Task: estimate the PBE result for orthorhombic MgTiN2 in Pnma, #62.
Answer: mean atomic volume 11.7 Å3/atom

Q: What does PET-OMAD-S (machine-learned potential) give for Ga2Al3AsSb4 in Imm2?
A: The mean atomic volume is 27.6 Å3/atom.

Task: estimate the SevenNet-l3i5 (machine-learned potential) result for cubic ordered Lu2Mg0.5Hg0.5S4 in F-43m, #216.
Answer: mean atomic volume 24.2 Å3/atom

Q: What does PET-MAD-S 1.6 (machine-learned potential) give for monoclinic BiSbSeTe2 in Cm, #8?
A: The mean atomic volume is 33.5 Å3/atom.

Task: estimate the PBEsol result for hexagonal Hf3P2S3 in P-62m, #189.
Answer: mean atomic volume 18.7 Å3/atom

As measured, YNbO4 (C2/c) has a volume of 12.36 Å³/atom (diffraction).
Task: estimate the MACE-MPA-0 (machine-learned potential) result for YNbO4 in P2/c.
Answer: mean atomic volume 12.7 Å3/atom

Q: What does PET-OMAD-S (machine-learned potential) give for monoclinic ordered AlP0.5As0.5 in Pm, #6?
A: The mean atomic volume is 21.6 Å3/atom.

When GeO2 (P3121) is measured, the volume is 13.53 Å³/atom (diffraction).
Task: estimate the PBEsol+D3 result for α-quartz germanium(IV) oxide in P3121, #152.
Answer: mean atomic volume 12.9 Å3/atom

Task: estimate the PBEsol result for CoSnO3 in R-3.
Answer: mean atomic volume 11.2 Å3/atom

Q: What does PBEsol give for rhombohedral InBGaAl2P5 in R3m, #160?
A: The mean atomic volume is 19.5 Å3/atom.

Q: What does GFN1-xTB (tight binding) give for monoclinic PbGeSi4N8 in Pm, #6?
A: The mean atomic volume is 12.2 Å3/atom.

In experiments on RuAs2 (Pnnm), the volume is 16.61 Å³/atom (diffraction).
Task: estimate the PBE result for marcasite-type RuAs2 in Pnnm.
Answer: mean atomic volume 17.4 Å3/atom